Simulation summary

compound  space group  expt.  method  volume [Å^3/atom]
Zn2PbAs2  P-3m1  -  DFT-r2SCAN  22.1
TaMoSe  P4/nmm  -  r2SCAN+D4  18.5
LiH  P6₃/mmc  LiH (Fm-3m): volume 8.45 Å³/atom (diffraction)  DFT-r2SCAN  9.3
thortveitite-type Er₂Si₂O₇  -  Er2Si2O7 (P21/c): volume 12.69 Å³/atom (diffraction)  DFT-r2SCAN  12.7
MgScO(BO₃)  P2₁/m  -  DFT-r2SCAN  10.2
TbAgPo₂  P2₁2₁2₁  -  DFT-r2SCAN  32.1
Tl₃IF₂  P3̄m1  -  DFT-r2SCAN  27.1
SrZn2O3  Cmc21  -  DFT-HSE06  14.3
Nd₂SbTe₃  P4̄m2  -  r2SCAN+rVV10  30.1
Li₂CaSbH  P4/mmm  -  DFT-HSE06  18.2
FeInSe₂  C2/m  -  r2SCAN+rVV10  23.9
TaCrH₃  P4/nmm  -  DFT-r2SCAN  8.4
Sc₂Mg₅Sn₂C  R3̄m  -  DFT-PBEsol  21.1
Ba₂ZnTeO₆  R3̄m  -  DFT-HSE06  14.1
K2Sn(BO3)2  R-3m  -  DFT-r2SCAN  12.5
Pb₃BeO₄  P6₃  -  DFT-r2SCAN  17.9